YHf2N3 (space group I4/mmm) / LDA / electronic density of states near the Fermi level (within about 0.2 eV) 0.241 states/eV per atom
CaLaSe2 (space group P4/mmm) / v2-sregTM / electronic density of states near the Fermi level (within about 0.2 eV) 0.353 states/eV per atom / mean Fermi velocity ⟨v_F⟩ 6.920 10⁵ m/s
CdSc4Ir2 (space group R-3m) / rMS-RPBEl / electronic density of states near the Fermi level (within about 0.2 eV) 0.667 states/eV per atom
BaMgAg2Al (space group I-4m2), +1% uniaxial strain along [110] / MN15-L / electronic density of states near the Fermi level (within about 0.2 eV) 0.568 states/eV per atom
La3Pt3InGaSn (space group Pm) / HSE06 / electronic density of states near the Fermi level (within about 0.2 eV) 0.532 states/eV per atom
Mg4RuCu3 (space group P4/mmm) / PBEsol / electronic density of states near the Fermi level (within about 0.2 eV) 0.597 states/eV per atom
Y2Cr2B3 (space group C2/m), on the lattice of Y2Cr2C3 / HSE06 / electronic density of states near the Fermi level (within about 0.2 eV) 0.527 states/eV per atom
MnCoGe (space group P63/mmc) / WC / electronic density of states near the Fermi level (within about 0.2 eV) 0.801 states/eV per atom / near-E_F spin polarization -12.14 % / largest on-site spin moment 2.422 Bohr magnetons; vs lab value: ordered moment 2.4 μB (hexagonal Ni2In-type, for Mn, NMR)